Computed values

Calculations on hexagonal tantalum diboride (ε_biax = -2% in the (11-20) plane) with r2SCAN (remark: without LO-TO splitting) yield an ω_max(Γ) of 868 cm-1. Calculations on B2 ZrRu in Pm-3m (-1.5% biaxial strain in the (001) plane) with PBE yield a N(E) within ~0.2 eV of EF of 0.314 states/eV per atom, a free-carrier plasma energy averaged over all directions of 4.842 eV, a basal-plane Drude plasma energy ħω_p of 4.923 eV, a c-axis Drude plasma frequency of 4.676 eV, a directionally averaged resistivity–mean free path product of 16.41 10⁻¹⁶ Ω m² and a resistivity–mean free path product in the basal plane of 15.88 10⁻¹⁶ Ω m². Calculations on trigonal TiMo2 in No. 164 with PBEsol yield a compression modulus of 216 GPa. In the lab, PdTe2 (P-3m1) shows a volume of 23.90 Å³/atom (113 K, diffraction). Calculations on 1T-palladium ditelluride with r2SCAN yield an atomic volume of 25.0 Å3/atom. Experimentally, CdSe (zinc blende, F-43m) at ambient pressure has a = 6.077 Å (perpendicular to surface, X-ray diffraction). Experimentally, CdSe (zincblende, F-43m) at ambient pressure has a density of 5.74 g/cm³ (300 K). With PBEsol, we obtain for cubic cadmium selenide in No. 216 (external pressure of 4 GPa) a lattice parameter along the a axis of 5.950 angstrom, a D_calc of 6.034 g cm⁻³, an average nearest-neighbor distance of 2.577 angstrom, a shortest center-to-vertex distance in the Se coordination polyhedron of 2.577 angstrom, a largest Se–ligand distance in the first coordination shell of 2.577 angstrom and a relative volume change of -6.357 %. Experimentally, Rh (Fm-3m) has a volume of 13.75 Å³/atom (diffraction). Calculations on cubic Rh (rhodium) in No. 225 with PBEsol yield an atomic volume of 13.5 Å3/atom. With MACE-MPA-0 (machine-learned potential), we obtain for tetragonal ScTiN2 in No. 129 ((2,2) superlattice) an atomic volume of 10.5 Å3/atom. Calculations on diamond-cubic germanium (external pressure of 2 GPa) with RPBE yield a N(E) within ~0.2 eV of EF of 0.017 states/eV per atom. With revTPSS, we obtain for tetragonal GaAl2BN4 in No. 121 (ε_biax = -0.8% in the (100) plane) a hole effective mass mh* harmonically averaged over directions of 0.573 m₀, an elastic strain energy of 1.447 meV/atom and an average of the two in-plane principal stresses (tension taken as positive) of -2.908 GPa. Experimentally, unstrained BP (F-43m) has a shear modulus of 157 GPa (polycrystal, derived from nanoindentation modulus and X-ray bulk modulus), a Young's modulus of 362 GPa (polycrystal, nanoindentation) and a Poisson's ratio of 0.19. With PBEsol, we obtain for zinc-blende boron phosphide ([111] axis strained uniaxially by -2%) an isotropic shear modulus μ (Hill approximation) of 167.6 GPa, a modulus of elasticity (Hill average) of 383.6 GPa, an elastic strain energy of 6.570 meV/atom, a uniaxial stress (tension positive) of -8.602 GPa and a Poisson's ratio νH in the Hill approximation of 0.145. With PBEsol, we obtain for antiperovskite Sc3AlC in Pm-3m a Poisson's ratio νH in the Hill approximation of 0.176, a longitudinal sound velocity vl (polycrystalline) of 8.317 km s⁻¹, a transverse sound velocity vt of the polycrystalline aggregate of 5.213 km s⁻¹ and a Debye temperature derived from elastic moduli of 653.6 K. Calculations on wakefieldite (yttrium orthovanadate) with PBEsol yield an E_f of -3.13 eV/atom. With GW (G0W0@PBE), we obtain for zinc-blende tin carbide a calculated band gap of 1.30 eV. Calculations on rock-salt HfC in Fm-3m with r2SCAN yield an atomic volume of 12.5 Å3/atom. With PET-OMAD-S (machine-learned potential), we obtain for cubic AgMgPdSn in No. 216 (fixed LiMgPdSn cell) a wavenumber of the lowest-lying optical phonon at the Brillouin zone centre (negative if imaginary) of 99.03 cm-1. Calculations on cubic InAl3P4 in No. 215 with PBEsol yield a D_calc of 3.076 g cm⁻³, an average nearest-neighbor distance of 2.395 angstrom, a lattice parameter along the a axis of 5.567 angstrom and an average of the 4 shortest interatomic distances from the P site of 2.412 angstrom.